| compound | symmetry | method | remark | formation energy [eV/atom] | measured |
|---|---|---|---|---|---|
| Sc2PdSi2 | P4/mbm | PET-OMAD-S (machine-learned potential) | - | -1.0 | - |
| Pd2In3 | P-3m1 | r2SCAN meta-GGA | - | -0.6 | formation enthalpy = -0.5724 eV/atom (powder, 320 K, tin solution calorimetry) |
| tetragonal intermetallic SrCa₂Au | P4mm | r2SCAN meta-GGA | - | -0.4 | - |
| tetragonal intermetallic TiRh₂Zn | P4/mmm | PET-MAD-S 1.6 (machine-learned potential) | - | -0.8 | - |
| hexagonal Cd₂HgS₃ (cadmium mercury sulfide) | P6₃mc | DFT-LDA | - | -0.5 | - |
| rhombohedral GeSb₂Se₂Te₂ | R3̄m | optPBE-vdW | - | 0.0 | - |
| orthorhombic intermetallic SrIn₄AgPd₂ | Immm | r2SCAN meta-GGA | - | -0.5 | - |
| orthorhombic intermetallic Mg₆La₄LiAg | Fmm2 | BEEF-vdW | - | -0.1 | - |
| rhombohedral ordered In₀.₂Al₀.₈P₀.₂Sb₀.₈ | R3m | HSE06 hybrid DFT | - | -0.3 | - |
| tetragonal Ba₂Se₃ (barium selenide) | I4₁md | HSE06 hybrid DFT | - | -1.8 | - |
| hexagonal FrLuS₂ (francium lutetium sulfide) | P6₃/mmc | r²SCAN+SOC | - | -2.1 | - |
| monoclinic lead metatantalate (PbTa₂O₆) | C2/m | vdW-DF2 | - | -2.9 | - |
| rhombohedral intermetallic SrAl₂Zn₂Ga₂ | R3̄m | r2SCAN meta-GGA | - | -0.2 | - |
| Ag2HgSiOTe3 | Cm | DFT (PBEsol) | - | -0.3 | - |
| monoclinic Ti₄S₃O₃ | C2 | DFT-LDA | doubtful: it includes the strain energy of another functional's geometry | -2.3 | - |
| monoclinic SrZn₂F₆ (strontium zinc fluoride) | C2/m | DFT (PBEsol) | - | -2.8 | - |
| tetragonal Cu₅InP (copper indium phosphide) | P4/mmm | PET-OMat-S (machine-learned potential) | - | 0.0 | - |
| monoclinic potassium thiogallate (KGaS₂) | C2/c | r²SCAN+D3(BJ) | doubtful: it includes the strain energy of another functional's geometry | -1.3 | - |
| tetragonal V₃Ge (vanadium germanide) | P4/mmm | r2SCAN meta-GGA | - | -0.3 | V3Ge (cubic, Pm-3n): formation enthalpy = -141.2 kJ/mol, or -0.3659 eV/atom (298 K) |
| orthorhombic ordered InP₀.₅Sb₀.₅ | Pmc2₁ | HSE06 hybrid DFT | - | -0.2 | - |
| hexagonal ScAl₃B₈ (scandium aluminum boride) | P6/mmm | r2SCAN meta-GGA | - | -0.3 | - |
| K3RbBr4 | Cmmm | DFT (PBEsol) | - | -1.9 | - |
| tetragonal intermetallic Ti₂WNi | P4/mmm | SevenNet-l3i5 (machine-learned potential) | - | -0.3 | - |
| monoclinic InAu₂Sb (indium gold antimonide) | Pm | HSE06 hybrid DFT | doubtful: it relaxed to a cell whose proportions differ from the given one's by over 8% | -0.1 | - |
| monoclinic BaPbMgO₂Br₂ | Cm | DFT (PBEsol) | - | -2.0 | - |
| tetragonal intermetallic CaAl₂Ga₄ | I4/mmm | DFT (PBEsol) | - | -0.2 | - |
| AuPSeS | P1 | rev-vdW-DF2 | doubtful: it includes the strain energy of another functional's geometry | -0.1 | - |
| LiMgInO3 | Imm2 | DFT (PBEsol) | - | -2.1 | - |
| rhombohedral ordered Hg₀.₂Zn₀.₈Te | R3m | HSE06 hybrid DFT | - | -0.5 | - |
| tetragonal Fe₂CoNiPd₄P₄ | I4̄2m | HSE06 hybrid DFT | - | -0.4 | - |
| hexagonal WZrGe₂ (tungsten zirconium germanide) | P6̄m2 | DFT (PBEsol) | - | -0.2 | - |
| Ti6Ga2C | P4/mmm | DFT-LDA | doubtful: it includes the strain energy of another functional's geometry | -0.5 | - |